DFT results

crystal  symmetry  system  measured  method  remark  result
Mo7Mn  Im-3m  -  -  r2SCAN  -  V/N 15.3 Å3/atom
FeCo2O4  R-3m  -  -  r2SCAN  -  smallest unscreened plasma frequency for any polarisation direction 0.57 eV; largest principal plasma frequency 0.94 eV; root-mean-square band velocity at EF 0.69 10⁵ m/s; ρ0λ 53.4 10⁻¹⁶ Ω m²; ρλ along the best axis 41.2 10⁻¹⁶ Ω m²; product of bulk resistivity and mean free path along the least favourable axis 130.5 10⁻¹⁶ Ω m²
ZrTi2Cl6  C2/m  -  -  r2SCAN linear response  -  magnon band width W_mag (linear-response method) 227 meV
Co2O5P  P1  -  -  r2SCAN+U  -  V/N 11.2 Å3/atom
AuSrN  C2/m  -  -  r2SCAN  -  ΔEf -0.60 eV per atom
MnNiMgO4  P4_122  -  -  r2SCAN+U  -  ΔEf -2.07 eV per atom
GaCsO2  I-42d  -  -  r2SCAN  -  ΔEf -1.98 eV per atom
ZnNiVTi  F-43m  -  -  r2SCAN  -  maximum on-site magnetic moment 2.13 μ_B; magnetic polarization J 0.65 T; magnitude of the spin polarisation of the Fermi-level density of states 100 %; FM stabilisation energy against the most favourable competing order 94 meV per magnetic atom
SnCsBr3  P-1  -  -  r2SCAN+rVV10  -  mass per unit volume 4.36 g cm⁻³; signed distance to the hull of all other phases (positive above) 6 meV atom⁻¹
Ruddlesden-Popper TiSr2O4  -  -  -  PBE  -  bulk modulus 126 GPa
Fe2Sr8P2S7  C2/m  -  -  r2SCAN+rVV10  -  V/N 24.9 Å3/atom
VNiLiO4  P4_122  -  -  r2SCAN+U  -  V/N 9.8 Å3/atom
ZnMgSe2  I-42d  -  -  r2SCANh  -  ΔEf -1.19 eV per atom
TlSbO3  R-3  -  TlSbO3 (P6322): volume 17.40 Å³/atom (diffraction)  rev-vdW-DF2  -  V/N 18.1 Å3/atom
HgBaTe2  I4/mcm  -  -  HSE06  -  V/N 33.6 Å3/atom
PbCaSr  P-62m  -  -  HSE06  -  calculated smallest direct gap 0.13 eV
Au2PtMn6  I4/mmm  -  -  r2SCAN  -  ΔEf -0.41 eV per atom
TiBaK2S4  I-42m  -  -  HSE06  -  calculated Eg 2.95 eV
W11B4P4  P-4m2  -  -  r2SCAN  -  G 159 GPa; Young's modulus of elasticity 404 GPa
LiLaTc2O6  R32  transition: Néel  -  r2SCAN fit to orders, Monte Carlo  -  Néel temperature from energy mapping 716 K
Cu3RbO4  P4/mmm  -  -  r2SCAN  -  maximum altermagnetic splitting ΔE_max 0.35 eV; mean altermagnetic spin-splitting energy ⟨ΔE⟩ 0.071 eV; energy by which the lowest altermagnetic ordering is favored over its best non-AM competitor -0.2 meV per magnetic atom
CeOF2  P212121  -  -  r2SCAN  -  bulk modulus 141 GPa
TiLi2GeO5  P4/nmm  -  -  HSE06  -  calculated Eg 5.61 eV
CaLiAs  P6_3/mmc  -  -  PBE  -  ΔEf -1.04 eV per atom
Pb2BaTeO8  C2/m  -  -  r2SCAN  -  mass per unit volume 6.56 g cm⁻³; signed distance to the hull of all other phases (positive above) 128 meV atom⁻¹; cohesion energy 4.07 eV per atom
distorted rutile MoO2  -  -  formation enthalpy -587.9 kJ/mol (monoclinic, 298 K)  r2SCAN  -  ΔEf -2.11 eV per atom
MnPb2I6  R-3m  -  -  r2SCAN+rVV10  -  mass per unit volume 5.82 g cm⁻³; signed distance to the hull of all other phases (positive above) 24 meV atom⁻¹; cohesion energy 2.78 eV per atom
AsCl9  P-1  -  -  r2SCAN+D4  -  ΔEf -0.43 eV per atom
Lu2MgZrO6  P21/c  -  -  HSE06  -  magnetic moment 0.00 Bohr magnetons per atom
SnPtPrLi  F-43m  -  -  HSE06  4f levels left out  calculated smallest direct gap 1.63 eV
Ac3O3I2Cl  P21/m  no spin  -  r2SCAN+rVV10  -  calculated smallest direct gap 4.18 eV
In2SrS4  Cccm  -  -  PBE  -  magnetic moment 0.00 Bohr magnetons per atom